Crystal; experiment; Method; Remark; ΔE_f [eV/atom]
lautite (AsCuS); formation enthalpy = -64.11 kJ/mol (298 K, EMF with Cu+ solid electrolyte); MS2; doubtful: it includes the strain energy of another functional's geometry; -0.13